crystal  symmetry  system  method  remark  result  experiment
copper (Cu)  Fm-3m  -  revPBE  -  N(E) within ~0.2 eV of E_F 0.309 states/eV per atom; Fermi velocity averaged over the Fermi surface 10.84 10⁵ m/s; isotropic shear modulus μ (Hill approximation) 47.45 GPa; E_VRH 126.6 GPa; C11 160.2 GPa; C12 111.0 GPa  shear modulus = 44 GPa (approximate value), Young's modulus = 125 GPa (fcc), C11 = 168.4 GPa (cubic, single crystal, 298 K), C12 = 123 GPa (fcc, single crystal, 298 K)
Ga₂InN₃  P6₃mc  (0001) biaxial strain, ε = -0.5%  PET-MAD-S 1.6 (machine-learned potential)  -  strain energy E_s 0.725 meV/atom; avg. in-plane stress (+ = tension) -1.808 GPa  -
AlBGa₂P₄  Pm  -  DFT-PBEsol  -  lattice constant a 6.100 Å; lattice constant b 3.654 Å; c lattice constant 6.396 Å; D_calc 3.508 g/cm^3; mean distance to the closest neighbouring atom 2.168 Å; cell angle beta (conventional cell) 90.15 degrees  -
C40 chromium disilicide  P6₂22  +2% [0001] uniaxial strain  hybrid DFT (HSE06)  -  calculated E_gap 1.43 eV  unstrained CrSi2 (P6222): band gap = 0.3 eV (approximate value)
GeO₄Si  Cmmm  +3% [010] uniaxial strain  r2SCAN0  -  calculated direct band gap 6.113 eV  -
indium(II) selenide (InSe)  I4/mcm  -  MACE-MPA-0 (machine-learned potential)  -  cell volume per atom 29.3 A^3/atom  -
AuNiSn₂  P-6m2  (0001) biaxial strain, ε = -3.6%  MACE-MPA-0 (machine-learned potential)  -  cell volume per atom 20.0 A^3/atom  -
Ge₅Sn  I-4m2  ε = +1.5% along [001], all other strain components zero  GFN1-xTB (tight binding)  -  strain energy E_s 1.707 meV/atom; stress along the uniaxial loading direction (positive for tension) 1.427 GPa  -
cubic lead hafnium oxide  Pm-3m  -  DFT (LDA)  -  isotropic shear modulus μ (Hill approximation) 94.67 GPa; E_VRH 243.5 GPa; C11 376.3 GPa; C12 96.09 GPa; C44 72.47 GPa  -
InLaPd₂  P6₃/mmc  at p = 8 GPa  DFT-PBEsol  -  cell volume per atom 19.9 A^3/atom  InLaPd2 (P63/mmc) at ambient pressure: volume = 21.84 Å³/atom (293 K, diffraction)
AuGaSeTe  P4/mmm  -  DFT (r2SCAN)  doubtful: it includes the strain energy of another functional's geometry  formation energy -0.04 eV/atom  -
wurtzite GaSb  P63mc  +3.38% shear strain between [1-100] and [11-20]  r2SCAN+D3(BJ)  without LO-TO splitting  highest optical phonon frequency at Γ 230 1/cm  GaSb (F-43m): highest zone-centre phonon = 226 cm⁻¹ (by Raman scattering, on a bulk sample)
baddeleyite (zirconium oxide)  -  -  DFT-PBEsol  -  smallest separation between any zirconium atom and another atom 2.050 Å  -
F₅FeKRb  C2/m  -  DFT (r2SCAN)  -  maximum atom-resolved spin moment 4.250 μB  -
AgAlS2  P3m1  -1% uniaxial strain along [1-100]  DFT (r2SCAN)  without LO-TO splitting  highest optical phonon frequency at Γ 448 1/cm  -
NiSn₂Zn  P-3m1  (11-20) biaxial strain, ε = -1.5%  DFT-PBEsol  -  cell volume per atom 18.4 A^3/atom  -
silicon dioxide (SiO₂)  P6₂22  (0001) biaxial strain, ε = -3%  DFT-PBE  -  strain energy E_s 10.73 meV/atom; avg. in-plane stress (+ = tension) -4.084 GPa  -
BiSb₃Se₄Te₂  Pm  (001) biaxial strain, ε = +2.4%  MACE-MPA-0+D3(BJ) (machine-learned potential)  -  strain energy E_s 5.990 meV/atom; avg. in-plane stress (+ = tension) 1.395 GPa  -
Al₂GaInN₄  P-42m  -  rev-vdW-DF2  -  calculated E_gap 1.74 eV  -
GeO₆Sc₂Zn  P-6m2  -  DFT-PBEsol  -  cell volume per atom 11.2 A^3/atom  -
Ba₂O₆SnTi  Fm-3m  -  r2SCAN+rVV10  -  formation energy -3.03 eV/atom  -
GeSi2O6  C222  -0.5% biaxial strain in the (001) plane  PET-OMat-S+D3(BJ) (machine-learned potential)  -  cell volume per atom 14.6 A^3/atom  -
ferroelectric LN  -  (10-10) biaxial strain, ε = +0.8%  PET-OMAD-S (machine-learned potential)  -  cell volume per atom 10.6 A^3/atom  unstrained LiNbO3 (R3c): volume = 10.62 Å³/atom (293 K, diffraction)
CuRu₂  Fm-3m  same cell size and shape as Al₂Cu  MS2  -  N(E) within ~0.2 eV of E_F 1.629 states/eV per atom; Fermi velocity averaged over the Fermi surface 3.218 10⁵ m/s  -